Simulation summary

Q: What does GGA-PBEsol give for the Ta-Mo-Mn-Ru compound TaMo5Mn2Ru4 in I4mm?
A: The cell volume per atom is 14.1 Å^3/atom.

In the lab, Rb2PdBr6 (Fm-3m) shows a volume of 27.94 Å³/atom (diffraction).
Task: estimate the CHGNet 0.3.0+D3(BJ) (machine-learned potential) result for vacancy-ordered double perovskite rubidium hexabromopalladate(IV).
Answer: cell volume per atom 29.9 Å^3/atom